DFT (PBEsol) gives ordered PbZr<sub>0.5</sub>Ti<sub>0.5</sub>O<sub>3</sub> (No. 99) a V/N of 13.5 Å3/atom.
DFT (PBEsol) gives ordered Si<sub>0.5</sub>Ge<sub>0.5</sub> (No. 160) (+1% equibiaxial strain in (0001), other strain components zero) a mean nearest-neighbour (NN) spacing of 2.396 Å, a shortest center-to-vertex distance in the Si coordination polyhedron of 2.384 Å and a longest Si bond length in the first coordination shell of 2.418 Å.
PET-OMat-S (machine-learned potential) gives BaSnO<sub>2</sub> (No. 99) a stiffness matrix element C44 of 25.77 GPa.
DFT-LDA predicts that body-centered cubic elemental tin (at p = 0.5 GPa) (remark: doubtful) has a H − H(Pm-3m) of -13.48 meV per atom.
DFT (PBEsol) gives LiCoOSe (R3m) a stiffness matrix element C13 of 18.13 GPa, a stiffness matrix element C33 of 50.81 GPa, a stiffness matrix element C44 of 2.70 GPa and a ν<sub>H</sub> of 0.339.
HSE06@PBE gives In2Ga3Al3N8 (Pm) (-0.5% biaxial strain in the (001) plane) a theoretical band-gap energy of 2.25 eV.
vdW-DF-cx gives TaPdGe (No. 129) a theoretical band-gap energy of 0.00 eV.
PET-OMAD-S (machine-learned potential) gives WMoSi2C4 (P3m1) (-0.5% biaxial strain in the (0001) plane) a V/N of 11.4 Å3/atom.
r2SCAN meta-GGA gives Hf2ZrSnSe8 (I-42m) a crystallographic density D<sub>x</sub> of 6.844 g/cc, a mean nearest-neighbour (NN) spacing of 2.620 Å, a length of lattice vector a of 6.507 Å, a c-axis lattice parameter of 13.74 Å and a mean distance d<sub>avg</sub> of the 2 nearest atoms from the Se site of 2.661 Å.
DFT (PBEsol) predicts that Ruddlesden–Popper Li<sub>2</sub>SrNb<sub>2</sub>O<sub>7</sub> (No. 139) (biaxial ε<sub>∥</sub> = -1.5%, (001) plane) has a V/N of 11.6 Å3/atom. Experimentally, unstrained Li2SrNb2O7 (I4/mmm) has a volume of 11.76 Å³/atom (diffraction).
WC gives KNaGa2O4 (P1) (remark: doubtful) a hole effective mass m<sub>h</sub>* harmonically averaged over directions of 1.873 m_e.
r2SCAN meta-GGA predicts that chalcopyrite silver gallium diselenide has a V/N of 24.9 Å3/atom. Measurements on AgGaSe2 (I-42d) find a volume of 24.42 Å³/atom (diffraction).